First-principles data

With optB88-vdW, we obtain for Mo9NbW2 (No. 71) (+1.5% biaxial strain in the (010) plane) a theoretical electronic band gap of 0.00 eV.

With WC, we obtain for Cl5Cs2ISn2 (No. 38) (+2% biaxial strain in the (001) plane, other dimensions held) a theoretical electronic band gap of 1.48 eV.

Calculations on H5IrSr2 (No. 107) (+2.4% uniaxial strain along [001]) with rSCAN yield a theoretical electronic band gap of 0.83 eV.

With r²SCAN0, we obtain for BiOSe (No. 139) (+2% uniaxial strain along [001]) a theoretical electronic band gap of 2.04 eV.

Calculations on Mg4SSe2Te (No. 12) with r²SCAN0 yield a theoretical electronic band gap of 2.85 eV.

With r²SCAN, we obtain for BaSr2Ga (P4/mmm) a theoretical electronic band gap of 0.00 eV.

Calculations on Al2As7BGa4 (No. 160) (on the lattice of Ga4Al2BP7) with LDA yield a theoretical electronic band gap of 0.28 eV.

Calculations on Cd2Se3Zn (No. 119) with r²SCAN0 yield a theoretical electronic band gap of 2.60 eV. Experiment gives Cd2Se3Zn (alloy, P63mc) a band gap of 1.99 eV (295 K, photoluminescence).

With r²SCAN0, we obtain for Se2SnZn (No. 160) (at 4 GPa) a theoretical electronic band gap of 1.28 eV.

Calculations on Li2GeSe3 (Imm2) (-1% biaxial strain in the (001) plane) with HSE06 yield a theoretical electronic band gap of 1.54 eV.

Calculations on Al7As3P2Sb2 (No. 160) (-3% biaxial strain in the (10-10) plane) with PBE0-1/3 yield a theoretical electronic band gap of 1.65 eV.

Calculations on CdSSn (No. 11) with r²SCAN yield a theoretical electronic band gap of 0.00 eV.

With mBEEF, we obtain for ScHfSnN (P63mc) a theoretical electronic band gap of 0.00 eV.

Calculations on CoRuSi3V (No. 160) (-2% biaxial strain in the (0001) plane) with r²SCAN yield a theoretical electronic band gap of 0.00 eV.

With HSE06, we obtain for Mo2Ta2W (No. 107) a theoretical electronic band gap of 0.00 eV.

With r²SCANh, we obtain for Ca3S2Se (No. 164) (-1.2% biaxial strain in the (10-10) plane) a theoretical electronic band gap of 3.12 eV.

With M06, we obtain for AgCr2O8Sc (No. 119) a theoretical electronic band gap of 2.89 eV.

With LAK, we obtain for Al2InN3 (No. 164) (at 12 GPa) a theoretical electronic band gap of 3.99 eV.

Calculations on CdCs2La2Se6Zn (No. 38) (on the lattice of Cs2La2ZnCdTe6) with ωB97X yield a theoretical electronic band gap of 7.19 eV.

Calculations on Y2CN2O2 (P-3m1) (+6.75% shear strain between [11-20] and [1-100]) with r²SCAN0 yield a theoretical electronic band gap of 6.04 eV.

Calculations on As2HfMg (No. 166) with HSE06 yield a theoretical electronic band gap of 0.00 eV.

Calculations on BaO3Sb (No. 148) with GW (G0W0 from r²SCAN) yield a theoretical electronic band gap of 1.73 eV. In the lab, BaO3Sb (breathing-distorted cubic perovskite, Fm-3m) shows a smallest direct gap of 2.54 eV (powder, 300 K, diffuse reflectance spectroscopy).

Calculations on AlLu2Pt2 (No. 71) with WC yield a theoretical electronic band gap of 0.00 eV.

Calculations on Sn3SiGe4 (Cm) (at 1.5 GPa) with HSE06 yield a theoretical electronic band gap of 0.00 eV.